First-principles data

- Ga4AlInN6 (space group Cmmm), -1.6% uniaxial strain along [001]: DFT-HSE06 calculated bandgap energy 1.39 eV
- ordered Ba₀.₅Sr₀.₅In₂O₄ (space group #1): DFT (LDA) calculated bandgap energy 1.23 eV
- delafossite PdCoO₂, under +1.5% shear between [1-100] and [0001]: HSE12s calculated bandgap energy 0.00 eV [observed: unstrained PdCoO2 (R-3m): band gap 0 eV (a metal, no gap)]
- Ti₂MoIr₂CoAl₂ (space group #115): PBEsol+DMFT calculated bandgap energy 0.00 eV